Simulation summary

Si2GeN4 [P21/m], (010) surface, 5.9 Å film
functional: revPBE
ionization potential: 5.81 eV

MoW2N3 [R32, rhombohedral]
functional: r²SCAN
density of states within about 0.4 eV of the Fermi level: 0.531 states/eV per atom

2H-cuprous aluminate, neutral O monovacancy (VO), 32-atom cell, chemical potentials of the pure elements
functional: PBEsol
formation energy: 5.66 eV

Ti3Cr2N5 [C2/m]
functional: PBEsol
net magnetic moment: 0.38 μB per atom

Ru3Cu [P-6m2, hexagonal], Ag-for-Cu substitution (AgCu), 25% Ag-doped
functional: SCAN
density of states within about 0.4 eV of the Fermi level: 0.724 states/eV per atom

gallium(II) telluride, nanosheet
functional: r²SCAN
lattice constant a: 4.085 Å
lattice constant b: 10.04 Å
mean distance to the nearest neighbour: 2.552 Å
height between the outermost atoms: 3.548 Å
mean distance from Ga to its 4 nearest neighbours: 2.626 Å

LiCuGa2Se4 [I-4, tetragonal]
functional: r²SCAN
calculated widest gap near the Fermi level: 1.364 eV
calculated gap between filled and empty levels: 1.364 eV

Bi3SbTe6 [Cm, monoclinic], nanosheet, 2L
functional: PBE+D3(BJ)
remark: doubtful
electron affinity: 4.35 eV

Zr3Cu4Si2 [P-62m, hexagonal]
functional: WC
density of states within about 0.4 eV of the Fermi level: 0.396 states/eV per atom

Ge4Si [Imma], neutral Si vacancy, 30-atom cell
functional: GFN1-xTB (tight binding)
calculated gap between filled and empty levels: 0.000 eV

BC8 germanium
functional: PBEsol
density of states within about 0.2 eV of the Fermi level: 0.230 states/eV per atom

(001) face-centered cubic palladium surface, 17.4 Å thick
functional: PBEsol
work function: 5.22 eV
experiment: Pd (fcc, Fm-3m): work function 4.97 eV (photoelectric)

(10-10) h-zirconium ruthenium phosphide surface, 5.6 Å thick
functional: PBE
work function: 3.63 eV

Sn2S3Se [P3m1, trigonal], As-for-Se substitution (AsSe), substituted fraction x = 1/4
functional: MACE-MPA-0+D3(BJ) (machine-learned potential)
substitution energy: 1.44 eV

OsGa3 [P42/mnm]
functional: SevenNet-l3i5 (machine-learned potential)
formation energy: -0.26 eV per atom
experiment: formation enthalpy -110 kJ/mol (298 K, direct synthesis calorimetry)

CuIn4 [Ccce]
functional: PBEsol
bulk modulus: 54 GPa

ThMn2Ge2 [I4/mmm, tetragonal]
functional: SevenNet-l3i5 (machine-learned potential)
bulk modulus: 101 GPa

Al2HfMoO8 [Cm, monoclinic]
functional: PET-OMat-S+D3(BJ) (machine-learned potential)
highest zone-centre vibration of the computed cell: 963.9 cm⁻¹

CoPdNiSi6 [P3m1, trigonal]
functional: r²SCAN
lattice constant a: 3.824 Å
lattice constant c: 9.712 Å

Hf3ZrSe8 [C2/m], sheet, 1 layer
functional: PET-OMat-S+D3(BJ) (machine-learned potential)
cleavage energy: 0.43 J/m²

(001) hafnium oxysulfide surface [P213, cubic], 11.3 Å thick
functional: PBEsol
surface energy: 1.65 J/m²

InGa3Al2N6 [P3m1, trigonal], neutral antisite In on the N sublattice (InN) (site 1 of 6), supercell of 36 atoms
functional: r²SCAN
calculated widest gap near the Fermi level: 1.089 eV
calculated gap between filled and empty levels: 0.000 eV

Ga2AlAs3 [Cm], (010) surface, 18.1 Å film
functional: HSE06@PBE
calculated band gap: 1.50 eV

ZnCdIn4O8 [I-4m2, tetragonal], Ga-for-In substitution (GaIn), substituted fraction x = 1/8
functional: r²SCAN
remark: doubtful
substitution energy: -0.49 eV